* FeCuAl in P4/nmm, No. 129: PBEsol+DMFT at 600 K with a fixed double counting, paramagnetic PM-state E_gap (DMFT) 0.0 eV, effective mass enhancement from dynamical mean-field theory 3.03, DMFT Sommerfeld coefficient C_el/T per formula unit 30.7 mJ/(mol K²), largest DMFT instantaneous local moment m_inst along the spin quantisation axis 2.10 μB, long-time local moment from DMFT 1.31 μB
* (111) BaN₂ surface in C2/c, No. 15: r2SCAN workfunction 1.95 eV
* Li₃Ca₂SbO₆ in C2/m, No. 12: r2SCAN B_0 81 GPa
* NaAsF₆ in Fm-3m, No. 225: r2SCAN volume per atom 16.1 Å³/atom
* Cu₂CdSnSe₃S in Cm, No. 8: r2SCAN shear modulus G 23 GPa, Young's modulus 61 GPa
* Mn₅O₈ in C2/m, No. 12: r2SCAN+U formation energy from the elements -1.98 eV per atom
* wolframite-type NiMoO₄ in P2/c, No. 13: r2SCAN+U largest local moment 1.69 μB, saturation magnetization 0.00 T, E(lowest non-FM order) − E(FM) -10 meV per magnetic atom; vs observed: NiMoO4 (C2/m): ordered moment = 1.62 μB (for Ni, 1.5 K, neutron powder diffraction)
* Ti₂ZnIn in P4/mmm, No. 123: PBEsol computed band gap 0.00 eV
* HfZr₂ in P6/mmm, No. 191: r2SCAN net magnetization 0.00 μB/atom
* Ti₅Ga₂C₃ in R-3m, No. 166: r2SCAN B_0 163 GPa
* Zr₅NiSb₃ in P6₃/mcm, No. 193: PBEsol+DMFT at 600 K with a fixed double counting, paramagnetic PM-state E_gap (DMFT) 0.0 eV, effective mass enhancement from dynamical mean-field theory 1.04, DMFT Sommerfeld coefficient C_el/T per formula unit 18.2 mJ/(mol K²), largest DMFT instantaneous local moment m_inst along the spin quantisation axis 1.06 μB, largest persistent on-site moment along one axis in the paramagnetic DMFT solution 0.07 μB
* (001) Sr₂MnO₄ surface in I4/mmm, No. 139: r2SCAN surface energy per unit area 0.66 J m⁻²
* Ti₅Sn in Cmcm, No. 63: r2SCAN volume per atom 17.9 Å³/atom
* ThNiPb in F-43m: r2SCAN net magnetization 0.00 μB/atom
* KLi₂As in Pmmn, No. 59: r2SCAN volume per atom 23.3 Å³/atom
* Ba₅Y₈Mn₄O₂₁ in I4/m, No. 87: HSE06 computed direct band gap 3.24 eV